With HSE06 hybrid DFT, we obtain for CaSnSe<sub>2</sub> (R-3m) a calculated direct band gap of 1.44 eV.
With HSE06 hybrid DFT, we obtain for MgZn2N2 (P-3m1) a calculated direct band gap of 1.45 eV.
Calculations on Ba2Fe2OS2F2 (I4/mmm) with r2SCAN meta-GGA yield a volume per atom of 18.0 Å3/atom. Experimentally, it has a volume of 18.03 Å³/atom (diffraction).
Calculations on the (20-1) surface of Sr2Ti6O13 (C2/m) with r2SCAN meta-GGA yield a VBM depth below vacuum of 3.28 eV.
With r2SCAN meta-GGA, we obtain for CdZnO2 (I-42d) an elastic shear modulus of 26 GPa and a modulus of elasticity of 73 GPa.
Calculations on CaPtIn (Pnma) with r2SCAN+rVV10 yield an elastic shear modulus of 30 GPa and a modulus of elasticity of 81 GPa.
With r2SCAN meta-GGA, we obtain for HfTi<sub>2</sub>O<sub>6</sub> (P2<sub>1</sub>/c) (no spin) a volume per atom of 11.5 Å3/atom.
Calculations on ScTaB<sub>3</sub> (Cmcm) with r2SCAN meta-GGA yield a theoretical density of 8.24 g/cm3, a ΔE vs. competing phases of 17 meV per atom, a cohesive energy (E<sub>coh</sub>) of 7.00 eV/atom and an electronic DOS g(E<sub>F</sub>) of 0.27 per eV per atom.